Simulation summary

At the PBEsol level, orthorhombic InB3AsPSb2 (I2_12_12_1) shows a density of states N(E) averaged over approximately EF ± 0.4 eV of 0.111 states/eV per atom. At the LDA level, rhombohedral Sc4Ag2CuAl (R-3m) (remark: doubtful: it includes the strain energy of another functional's geometry) shows an enthalpy of formation of -0.31 eV atom⁻¹. At the PET-OMAD-S (machine-learned potential) level, tetragonal Nb8Tl (I4/mmm) shows a G_Hill of 29.17 GPa, a modulus of elasticity (Hill average) of 82.00 GPa, a c11 of 167.1 GPa, a c12 of 138.5 GPa, a c13 of 122.4 GPa and a c33 of 206.0 GPa. At the PBEsol level, cubic Ca3GeO5 (P-43m) (-1.5% (001) biaxial strain, out-of-plane dimension fixed) shows an electron effective mass of 0.42 mₑ. According to GW (G0W0 from r²SCAN), InSiO3 (P-31m) (-2% uniaxial strain along [1-100]) has a calculated minimum direct band gap of 4.454 eV. According to EV93, SrHfSe3 (Cmcm) has a directional harmonic mean hole mass ⟨1/mh*⟩⁻¹ of 0.516 mₑ. At the rev-vdW-DF2 level, rhombohedral MnSe2 (R-3m) shows a density of states N(E) averaged over approximately EF ± 0.2 eV of 0.570 states/eV per atom, a spin polarization P close to the Fermi level of -28.38 % and a largest on-site spin moment of 2.750 Bohr magnetons. In the lab, MnSe2 (pyrite, Pa-3) shows an ordered moment of 5 μB (for Mn). According to r²SCAN, monoclinic Cu2SiS3 (Cc) (at 5 GPa) has a directional harmonic mean hole mass ⟨1/mh*⟩⁻¹ of 0.699 mₑ. At the PBEsol level, Na2FeC5N6H4O3 (Pnnm) (-3% biaxial strain in the (001) plane) shows a calculated band gap Eg of 2.36 eV. As measured, unstrained Na2FeC5N6H4O3 (Pnnm) has an optical gap of 2.5 eV (single crystal, along c, 100 K, polarized absorption). At the PBEsol level, tetragonal GdMnRuSi2 (I-4m2) shows a density of states N(E) averaged over approximately EF ± 0.2 eV of 0.405 states/eV per atom, a spin polarization P close to the Fermi level of -5.67 % and a largest on-site spin moment of 6.812 Bohr magnetons. According to PBEsol, monoclinic Cd2ZnWO6 (P2_1/c) has an electron effective mass of 0.69 mₑ. At the HSE06 level, NaLiZnO2 (P3m1) (-3.6% uniaxial strain along [0001], other dimensions held) shows a calculated minimum direct band gap of 3.532 eV, a directional harmonic mean hole mass ⟨1/mh*⟩⁻¹ of 1.114 mₑ, an elastic strain energy of 6.488 meV per atom and a uniaxial stress (+ tensile, − compressive) of -5.098 GPa. At the HSE06 level, rhombohedral ZnSc2O (R-3m) (at the lattice parameters of MgSc2O) shows a calculated band gap Eg of 0.00 eV. According to r²SCAN, MgCdZn2S4 (R3m) (+1.5% biaxial strain in the (0001) plane) has an average volume per atom of 22.1 Å³ per atom. At the HSE06 level, tetragonal ZrNb2N (P4/nmm) shows an average volume per atom of 15.2 Å³ per atom. According to PBEsol+U, cubic DyAgCu4 (F-43m) has a magnetization M of 0.86 μB/atom. Experiment gives it a saturation moment per atom of 1.47 μB (AuBe5 type, polycrystal, 4.2 K, extrapolated to infinite field, Faraday magnetization). At the HSE06 level, cubic Li3N (Pm-3m) shows a strong-absorption edge at α = 10 × 10⁴ cm⁻¹ of 3.330 eV, an optical reflectivity at a wavelength of 589 nm of 14.12 %, a refractive index at a wavelength of 589 nm of 2.204, an extinction coefficient at 589 nm of 0.000, a refractive index at a wavelength of 193 nm of 1.491 and an extinction coefficient at 193 nm of 0.845. Experimentally, Li3N (P6/mmm) has a refractive index of 2.12 (at 589 nm). At the r²SCAN level, orthorhombic ZrTiTa2V4Ge4 (Pmm2) shows an enthalpy of formation of -0.57 eV atom⁻¹. According to MGGAC, triclinic Ba4Hg2AsP3 (P1) (ordered, space group P1, 44% unlike pairs) has a calculated band gap Eg of 0.92 eV. According to SevenNet-0 (machine-learned potential), tetragonal Na2ZnSnSe4 (I-42m) has an enthalpy of formation of -0.75 eV atom⁻¹. According to r²SCAN, LaTlSeTe (P-6m2) (on the lattice of YTlSeTe) has a calculated minimum direct band gap of 2.094 eV. At the r²SCAN+rVV10 level, orthorhombic CO2 (Pbcn) (3 GPa) shows a calculated minimum direct band gap of 7.407 eV. According to PBEsol, orthorhombic Hg3ZnSe3Te (Pmm2) (remark: without LO-TO splitting) has a top zone-centre optical mode of 191 1/cm. According to r²SCAN, 2H-NbS2 (starting from the 2H polytype with trigonal prismatic coordination) (remark: doubtful: it includes the strain energy of another functional's geometry) has an energy difference ΔE with respect to the P63/mmc phase of -7.65 meV per atom.